compound	symmetry	system	experiment	functional	volume [Å³ per atom]
ReNi7	Fm-3m	-	-	PBEsol	10.9
gamma-GaSe	R3m	+1.6% uniaxial strain along [1-100]	unstrained GaSe (P63/mmc): volume = 24.13 Å³/atom (diffraction)	LDA	24.2
tellurite (TeO2)	-	8 GPa	TeO2 (Pbca) at ambient pressure: volume = 15.36 Å³/atom (diffraction)	HSE06+D3	13.3
InCrGaF6	C2, no. 5	-	-	PET-OMat-S (machine-learned potential)	17.4
MgPb2ZnTe4	P3m1, no. 156	-	-	PET-OMAD-S (machine-learned potential)	37.3
PbTiAs2O8	C2/m, no. 12	-	-	SevenNet-l3i5 (machine-learned potential)	14.8
TlRbSn2O3	R-3m	-	-	HSE06	23.0
Rh5GaP	P4/mmm, no. 123	-	-	AM05	13.8